First-principles data

Calculations on NaPb2GaO4 (I-42m) with DFT (r2SCAN) yield a directionally averaged hole effective mass (harmonic mean) of 0.978 m_0. With DFT (PBEsol), we obtain for strontium orthoplumbate (Cmce, orthorhombic) an average volume per atom of 16 Å3/atom. In the lab, Sr2PbO4 (Pbam) shows a volume of 15.47 Å³/atom (diffraction). With DFT (r2SCAN), we obtain for N₃NbTaV (P3m1, trigonal) (at 6 GPa) an average volume per atom of 10 Å3/atom. With SevenNet-0 (machine-learned potential), we obtain for TiNbO4 (C2/m) an E_form of -2.8 eV atom⁻¹. Calculations on LiTaF6 (P42/mcm) with DFT (PBEsol) yield an E_form of -3.2 eV atom⁻¹. Calculations on W3Se4STe (Cm) with r2SCAN+D3(BJ) yield an average volume per atom of 21 Å3/atom. Calculations on Ge₂MoSi₄Ta₂ (C2, monoclinic) (at 6 GPa) with DFT (PBEsol) yield a DOS near E_F (about ±0.2 eV) of 0.322 states/eV per atom. With WC, we obtain for CNNbW (P3m1, trigonal) (at 3 GPa) a calculated band gap E_g of 0.0 eV. With DFT (r2SCAN), we obtain for AsTeU (P4/nmm, tetragonal) an average volume per atom of 26 Å3/atom. Experimentally, AsTeU (P4/nmm) has a volume of 25.36 Å³/atom (diffraction). Calculations on AgCu₂Se₄V (P-42m, tetragonal) with MACE-MPA-0 (machine-learned potential) yield a bulk elastic modulus of 25 GPa. With DFT (r2SCAN), we obtain for Mo₂O₆W (C222, orthorhombic) (remark: doubtful: it includes the strain energy of another functional's geometry) an E_form of -1.6 eV atom⁻¹. With PET-OMat-S (machine-learned potential), we obtain for Ni4In3Sn2Sb (P3m1) an average volume per atom of 19 Å3/atom. Calculations on AuO₂Sc (R-3m, rhombohedral) (on the lattice of AgScO2) with evGW@r2SCAN yield a calculated direct gap E_g,dir of 3.646 eV. Calculations on C₃Sr₂ (Pnnm, orthorhombic) with DFT (LDA) (remark: doubtful) yield a directionally averaged hole effective mass (harmonic mean) of 1.550 m_0. Calculations on ordered Al₁.₅Ga₀.₅Se₃ (Cm, monoclinic) (+3% biaxial strain in the (001) plane, other dimensions held) with hybrid DFT (HSE06) yield a calculated band gap E_g of 3.0 eV. Calculations on CuInSn (R-3m, rhombohedral) with TM yield a DOS near E_F (about ±0.2 eV) of 0.421 states/eV per atom. With PET-MAD-S 1.6 (machine-learned potential), we obtain for Cd₄SSe₂Te (R3m, rhombohedral) a bulk elastic modulus of 63 GPa. With DFT (r2SCAN), we obtain for CoPt₇ (I4/mmm, tetragonal) (remark: not the ground state) a polycrystalline transverse sound velocity of 2.007 km/s and an elastic-constant Debye temperature T_D of 273.1 K. With vdW-DF3-opt2, we obtain for indium selenide bromide (P3m1, trigonal) a calculated band gap E_g of 1.5 eV. Calculations on chalcopyrite zinc tin phosphide (+3% biaxial strain in the (110) plane) with hybrid DFT (HSE06) yield a calculated band gap E_g of 1.2 eV. In the lab, ZnSnP2 (chalcopyrite, I-42d) shows a band gap of 1.45 eV (300 K, direct, undoped). Calculations on Cl₆CsIrMg (P312, trigonal) with DFT (PBEsol) (remark: doubtful) yield a directionally averaged hole effective mass (harmonic mean) of 3.254 m_0. Calculations on NbSe₈Sn₂Zr (Pm, monoclinic) (on the lattice of ZrNbSn2S8) with r2SCAN+D3(BJ) yield a DOS near E_F (about ±0.4 eV) of 0.249 states/eV per atom. Calculations on SrMgGa4 (P-6m2) with PET-OMat-S (machine-learned potential) yield an average volume per atom of 22 Å3/atom. Calculations on F₄Tl₂Zn (I4/mmm, tetragonal) with DFT (PBEsol) yield an average volume per atom of 17 Å3/atom.